PET-OMat-S (machine-learned potential) gives ordered Hf0.5Ti0.5N in P4/mmm, no. 123 a V/N of 10.8 Å^3/atom.

PBEsol predicts that ordered Ta0.5Nb0.5N in P-6, no. 174 has a V/N of 11.2 Å^3/atom.

PBE predicts that Pr6Co16Ge6Si in Fm-3m has a V/N of 15.3 Å^3/atom.

PET-OMat-S (machine-learned potential) gives In5AlN6 in P31m, no. 157 a V/N of 15.0 Å^3/atom.

LDA predicts that Pb2TiMnO6 in P4/mmm has a V/N of 11.3 Å^3/atom.

Measurements on unstrained LaHg (Pm-3m) find a volume of 28.25 Å³/atom (diffraction). r²SCAN+D4 predicts that CsCl-type LaHg in Pm-3m, no. 221 ((001) in-plane biaxial strain of -1.5%) has a V/N of 29.1 Å^3/atom.

PET-OMat-S+D3(BJ) (machine-learned potential) predicts that ordered Ga0.5Al0.5N in P3m1, no. 156 has a V/N of 11.0 Å^3/atom.

PBE+D3 predicts that In4Se3S in P3m1 has a V/N of 29.3 Å^3/atom.

MACE-MPA-0 (machine-learned potential) predicts that ordered Ta0.5Nb0.5As0.5P0.5 in Pc, no. 7 has a V/N of 16.5 Å^3/atom.

PBE predicts that La5Sn3 in P63/mcm, no. 193 has a V/N of 34.5 Å^3/atom.

PET-OMat-S (machine-learned potential) predicts that MnNiP in P-62m, no. 189 ((10-10) in-plane biaxial strain of +1.6%) has a V/N of 11.5 Å^3/atom.

r2SCAN gives LiMg2Ag in Fm-3m (-0.75% uniaxial strain along [111]) a V/N of 18.1 Å^3/atom.

MEAM (force field) predicts that FeCoNi2 in Pmm2 (-2% biaxial strain in the (001) plane) has a V/N of 11.0 Å^3/atom.

PBE gives InCrO3 in Pna21 (no spin) a V/N of 10.5 Å^3/atom.

As measured, Ge (Fd-3m) has a volume of 22.63 Å³/atom (diffraction). vdW-DF-cx gives 4H-Ge in P63/mmc, no. 194 a V/N of 23.8 Å^3/atom.

SCAN predicts that PdIrGe in P4/nmm, no. 129 has a V/N of 15.3 Å^3/atom.

In experiments on Cs2SrV4O12 (P4/mmm), the volume is 18.40 Å³/atom (diffraction). PBE+U gives Cs2SrV4O12 in P4/mmm a V/N of 19.3 Å^3/atom.

MACE-MPA-0 (machine-learned potential) gives Cd2HgS2Se in P3m1 a V/N of 27.9 Å^3/atom.

PBE gives HfTiMo2CN3 in P3m1, no. 156 (+2.4% uniaxial deformation along [1-100]) a V/N of 10.8 Å^3/atom.

In the lab, unstrained Na5NiSO2 (P4/mmm) shows a volume of 18.99 Å³/atom (diffraction). PBEsol gives Na5NiSO2 in P4/mmm, no. 123 ((100) in-plane biaxial strain of -1%) a V/N of 18.1 Å^3/atom.

GFN1-xTB (tight binding) predicts that In6SbAs2P3 in P31m, no. 157 ((0001) in-plane biaxial strain of -2%) has a V/N of 27.4 Å^3/atom.

PET-OMat-S (machine-learned potential) predicts that RuRhNi in I4mm has a V/N of 13.0 Å^3/atom.

PET-OMat-S+D3(BJ) (machine-learned potential) predicts that InBPAs in R3m, no. 160 (at 2.5 gigapascals) has a V/N of 17.0 Å^3/atom.

PBEsol gives orthorhombic Ca2Si a V/N of 26.6 Å^3/atom.